Simulation summary

| formula | symmetry | system | theory | cell volume per atom [Å³/atom] | lab value |
|---|---|---|---|---|---|
| GaAl₂Sb₃ | P3m1 | - | PET-OMAD-S (machine-learned potential) | 28.9 | - |
| ZnCdGa₄Se₈ | C2 | - | r2SCAN | 25.1 | - |
| ZnGeN₂ | Pmc2₁ | - | PET-OMat-S (machine-learned potential) | 11.7 | ZnGeN2 (Pna21): volume = 11.40 Å³/atom (diffraction) |
| HfZr3C4 | Pm-3m | +2.4% biaxial strain in the (110) plane | PBEsol | 13.0 | - |
| RuNbO4 | Cmmm | +2.4% biaxial strain in the (100) plane | PBE | 11.8 | - |
| Ca₂AuN | Fm3̄m | external pressure of 7.5 GPa | r2SCAN | 17.3 | Ca2AuN (Cmcm) at ambient pressure: volume = 19.89 Å³/atom (diffraction) |
| fcc Ir | Fm-3m | - | PBEsol | 14.0 | volume = 14.15 Å³/atom (diffraction) |
| Cd3In2GeO8 | Cm | - | LDA | 13.1 | - |
| Cs₂CuF₄ | I4/mmm | - | PBE | 20.0 | - |
| CsFeRhF₆ | Imma | - | PBE+U | 16.9 | - |
| HfZrTi₂O₈ | C222 | +2% (100) biaxial strain | r2SCAN | 13.0 | - |
| TaWS₂Se₂ | P3m1 | +0.5% (0001) biaxial strain | PBE+D3(BJ) | 19.5 | - |
| CuPt-ordered InGaSb₂ | - | -1.2% (0001) biaxial strain | PET-OMat-S (machine-learned potential) | 32.7 | - |
| Cs₂FeS₂ | Ibam | - | LDA | 28.6 | - |
| Sn₂GeSi | P3m1 | external pressure of 3 GPa | RPBE | 28.2 | - |
| Cd₆S₅Se | P3m1 | - | r2SCAN | 26.0 | - |
| TiTaC2 | P4/mmm | - | PET-OMat-S (machine-learned potential) | 10.7 | - |
| HfTiNb₂N₄ | P2/m | - | PBEsol | 10.5 | - |
| Li2CuW2O8 | P-1 | +3% uniaxial strain along [100] | PET-OMat-S (machine-learned potential) | 11.6 | unstrained Li2CuW2O8 (P-1): volume = 10.64 Å³/atom (diffraction) |
| HfZr₃AlN₃ | P6̄m2 | - | r2SCAN | 14.1 | - |
| NbSi₆C₇ | R3m | - | r2SCAN | 10.9 | - |
| Ge3C | P3m1 | - | GFN1-xTB (tight binding) | 18.6 | - |
| CdHgSTe | P4/mmm | - | PBEsol | 23.9 | - |
| CoNiGe₄ | R3̄m | under uniaxial strain of +0.5% in the [0001] direction | PBEsol | 14.8 | - |
| AlNbSe₂Te₂ | P6̄m2 | - | r2SCAN+D3(BJ) | 24.0 | - |
| AlB₃N₂As₂ | Pmm2 | - | optB88-vdW | 14.1 | - |
| Al5InAs3P3 | P1 | +3.6% uniaxial strain along [100] | PBEsol | 22.8 | - |
| KSrCO₃F | P6̄m2 | under uniaxial strain of +1.5% in the [0001] direction | LDA | 15.0 | unstrained KSrCO3F (P-6m2): volume = 16.07 Å³/atom (293 K, diffraction) |
| Ge₂SSe | R3̄m | - | PET-MAD-S 1.6 (machine-learned potential) | 21.2 | - |
| eta2-AlCu | C2/m | +2.4% biaxial strain in the (100) plane | PBE | 14.6 | unstrained AlCu (C2/m): volume = 14.03 Å³/atom (diffraction) |
| 4H-SiC | P6₃mc | initial space group P63mc | PET-OMAD-S (machine-learned potential) | 10.4 | SiC (27-layer polytype, R3m): volume = 10.34 Å³/atom (diffraction) |
| Pt₃NiGe₂Si₂ | Pm | -1.5% (001) biaxial strain | PET-OMat-S (machine-learned potential) | 15.1 | - |